Calculated properties

Task: estimate the SG4 result for As1 Ga2 In3 Sb4 (R3m).
Answer: volume 31 Å3/atom

Q: What does DFT (r2SCAN) give for B2 O4 S1 Sc2 Se1 (Cm)?
A: The volume is 16 Å3/atom.

Task: estimate the SOGGA result for Al2 Cu2 S3 Se1 (C2).
Answer: volume 19 Å3/atom

Q: What does DFT (PBEsol) give for Be1 Te2 Zn1 (P-4m2)?
A: The volume is 25 Å3/atom.

Q: What does GAM give for Ag1 Rb1 Te1 (P63/mmc)?
A: The volume is 38 Å3/atom.

Task: estimate the DFT (PBEsol) result for As2 Ga4 N1 P1 (Amm2).
Answer: volume 19 Å3/atom

Q: What does SCAN+rVV10 give for Ba1 F6 Ti1 (Cmme)?
A: The volume is 14 Å3/atom.

Task: estimate the r2SCAN+rVV10 result for W3Te2S4 (P1).
Answer: volume 21 Å3/atom

Q: What does hybrid DFT (HSE06) give for TlCdRhCl6 (P312)?
A: The volume is 29 Å3/atom.

Q: What does DFT (PBEsol) give for Ag2 Cu1 Rb1 Se1 Te1 (Cm)?
A: The volume is 31 Å3/atom.

Q: What does optB88-vdW give for Hf2PtSe6 (P-3m1)?
A: The volume is 25 Å3/atom.

Q: What does r2SCAN+rVV10 give for 2H-MoTe2 (under biaxial strain of +1% in the (0001) plane)?
A: The volume is 26 Å3/atom.
In the lab, unstrained MoTe2 (P63/mmc) shows a volume of 24.96 Å³/atom (diffraction).